At the SevenNet-l3i5 (machine-learned potential) level, Cs2AuH5 (space group I4mm, tetragonal) (ε_biax = -2% in the (001) plane) shows an energy relative to the unstrained structure of 1.054 meV per atom and an average in-plane normal stress (+ tensile, − compressive) of -0.381 GPa.
At the HSE06 hybrid DFT level, TaMnPd6 (space group P4/mmm, tetragonal) (under 10 GPa pressure) shows a cell volume per atom of 14.4 A^3/atom.
At the HSE06 hybrid DFT level, KAuPSe3 (space group C2/m) shows a calculated minimum direct band gap of 2.084 eV. In experiments on it, the band gap is 1.93 eV (powder, 295 K, diffuse reflectance absorption edge).
At the r2SCAN meta-GGA level, Ti4NbN5 (space group I4/mmm) shows a D(E) averaged from about 0.2 eV below to about 0.2 eV above EF of 0.410 states/eV per atom.
According to DFT (PBEsol), 1T''-NbTe2 has a D(E) averaged from about 0.2 eV below to about 0.2 eV above EF of 0.411 states/eV per atom.
At the HSE06+D3 level, 3R-MoS2 (space group R3m) (+4.5% shear strain between [1-100] and [0001]) shows a calculated band gap of 1.56 eV.
At the v2-sregTM level, TiW2CrN4 (space group P-6m2, hexagonal) shows a D(E) averaged from about 0.4 eV below to about 0.4 eV above EF of 0.474 states/eV per atom.
According to r2SCAN meta-GGA, RuCo2NiAl4 (space group P4/mmm, tetragonal) has a net magnetic moment μ of 0.11 μB/atom.
At the r2SCAN meta-GGA level, C7H6N2 (space group P21, monoclinic) (under 1 GPa pressure) (remark: doubtful) shows an electron band mass of 2.89 m0.
At the HSE06 hybrid DFT level, La2YAlO6 (space group R-3) shows a calculated minimum direct band gap of 6.283 eV.
At the DFT (PBEsol) level, UAs (space group P63/mmc) (started as NiAs type) shows a D(E) averaged from about 0.2 eV below to about 0.2 eV above EF of 2.231 states/eV per atom, an average Fermi velocity of 1.094 10⁵ m/s, a spin polarization around the Fermi energy of 73.15 %, a GH of 39.04 GPa, a Hill-averaged Young's modulus of 101.8 GPa and a maximum site-projected spin moment of 2.074 μ_B. Experimentally, UAs (phase not stated) has an ordered moment of 1.93 μB (for U, 78 K, type I antiferromagnetic structure, neutron diffraction).
At the HISS level, Co2Pd2Mn (space group I4mm, tetragonal) shows a calculated band gap of 0.00 eV.